Calculated properties

DFT-PBEsol predicts that cubic cadmium fluoride (remark: without LO-TO splitting) has an ω_max(Γ) of 301 1/cm. Experimentally, it has a highest zone-centre phonon of 315 cm⁻¹ (300 K, Raman scattering).
PBEsol+D3 predicts that Ga3AlAs4 [I-42m] (+3% uniaxial strain along [100]) (remark: without LO-TO splitting) has an ω_max(Γ) of 357 1/cm.
DFT (LDA) predicts that CuO (cupric oxide) [P4₂/mmc] (using the AgO cell parameters) (remark: without LO-TO splitting) has an ω_max(Γ) of 347 1/cm. Measurements on unstrained CuO (monoclinic tenorite, C2/c) find a highest zone-centre phonon of 633.5 cm⁻¹ (powder, in situ Raman).
SevenNet-l3i5 (machine-learned potential) gives TiTa₃NbC₅ [R3m] (remark: without LO-TO splitting) an ω_max(Γ) of 642 1/cm.
MACE-MPA-0 (machine-learned potential) gives AuMn₂CoO₄ [Pmmm] (remark: without LO-TO splitting) an ω_max(Γ) of 480 1/cm.
MEAM (force field) gives MnFe [P4/mmm] (+2.4% [001] uniaxial strain, lateral dimensions fixed) (remark: without LO-TO splitting) an ω_max(Γ) of 198 1/cm.
CHGNet 0.3.0 (machine-learned potential) predicts that NiMgTi₂O₆ [R3] (remark: without LO-TO splitting) has an ω_max(Γ) of 623 1/cm.
GFN1-xTB (tight binding) predicts that Si₄Ge₅C [R3m] (remark: without LO-TO splitting) has an ω_max(Γ) of 519 1/cm.
PET-MAD-S 1.6 (machine-learned potential) gives antifluorite lithium telluride [Fm3̄m] (remark: without LO-TO splitting) an ω_max(Γ) of 290 1/cm.
DFT (LDA) gives La₂GaAlO₆ [P4/mmm] (remark: without LO-TO splitting) an ω_max(Γ) of 722 1/cm.
DFT-PBE gives SrAgNiAs₂ [I4̄m2] (remark: without LO-TO splitting) an ω_max(Γ) of 206 1/cm.
MEAM (force field) predicts that rock-salt titanium nitride [Fm3̄m] (-3% (001) biaxial strain) (remark: without LO-TO splitting) has an ω_max(Γ) of 555 1/cm.
PET-OMat-S (machine-learned potential) gives Cd₃PbSe₄ [Amm2] (remark: without LO-TO splitting) an ω_max(Γ) of 165 1/cm.
DFT-PBEsol gives Cs₂PdI₆ [I4/mmm] (+1% biaxial strain in (001), no Poisson relaxation) (remark: without LO-TO splitting) an ω_max(Γ) of 210 1/cm.
PET-OMat-S (machine-learned potential) predicts that Pd2Pt2GeSi3 [Pm] (remark: without LO-TO splitting) has an ω_max(Γ) of 373 1/cm.
DFT (LDA) predicts that PbSnO₃ (lead metastannate) [P4mm] (remark: doubtful; without LO-TO splitting) has an ω_max(Γ) of 673 1/cm.
DFT-PBE gives In₃P₂As [I4̄m2] (remark: without LO-TO splitting) an ω_max(Γ) of 304 1/cm.
DFT-PBE predicts that LiHgP [F4̄3m] (+3% (111) biaxial strain) (remark: without LO-TO splitting) has an ω_max(Γ) of 243 1/cm.
DFT-PBEsol gives Cd₂ZnSeTe₂ [P3m1] (remark: without LO-TO splitting) an ω_max(Γ) of 190 1/cm.
DFT-PBEsol predicts that In5GaP6 [P31m] (remark: without LO-TO splitting) has an ω_max(Γ) of 348 1/cm.
MACE-MPA-0 (machine-learned potential) gives TiNb₃Li₄ [Im3̄m] (-3% biaxial strain in (111), no Poisson relaxation) (remark: without LO-TO splitting) an ω_max(Γ) of 502 1/cm.
PET-OMAD-S (machine-learned potential) gives MgZnO2 [R3m] (-2.25% biaxial strain in the (10-10) plane) (remark: without LO-TO splitting) an ω_max(Γ) of 557 1/cm.
PET-OMat-S (machine-learned potential) gives Na6InAuS4 [R-3] (remark: without LO-TO splitting) an ω_max(Γ) of 306 1/cm.
PET-OMAD-S (machine-learned potential) predicts that Cs2LiSbI6 [Fm-3m] (at 6 GPa) (remark: without LO-TO splitting) has an ω_max(Γ) of 353 1/cm.
rev-vdW-DF2 predicts that WCrSe₄ [P6̄m2] (remark: without LO-TO splitting) has an ω_max(Γ) of 386 1/cm.
DFT (LDA) gives In₂Cu [Fm3̄m] (uniaxial [001] strain of +1.6%) (remark: without LO-TO splitting) an ω_max(Γ) of 163 1/cm.
DFT-r2SCAN gives wurtzite indium nitride (remark: without LO-TO splitting) an ω_max(Γ) of 574 1/cm. In the lab, InN (F-43m) shows a highest zone-centre phonon of 457 cm⁻¹ (film, Raman scattering).
PET-OMat-S (machine-learned potential) gives TiIn [P4/mmm] (using the TiAl cell parameters) (remark: without LO-TO splitting) an ω_max(Γ) of 312 1/cm.
DFT-PBEsol predicts that RbLi₄La [P6/mmm] (uniaxial [0001] strain of -2%) (remark: without LO-TO splitting) has an ω_max(Γ) of 314 1/cm.
DFT-r2SCAN gives a 2D sheet of GeBi₂Te₄ (both in-plane lattice constants changed by +2%) (remark: without LO-TO splitting) an ω_max(Γ) of 146 1/cm.
DFT-PBEsol gives ordered Zn₀.₅Cd₀.₅O [P4/mmm] (+3.6% (100) biaxial strain) (remark: without LO-TO splitting) an ω_max(Γ) of 410 1/cm.
DFT-PBE predicts that ordered Hg₀.₂₅Cd₀.₇₅S [P3m1] (using the HgZn₃S₄ cell parameters) (remark: without LO-TO splitting) has an ω_max(Γ) of 371 1/cm.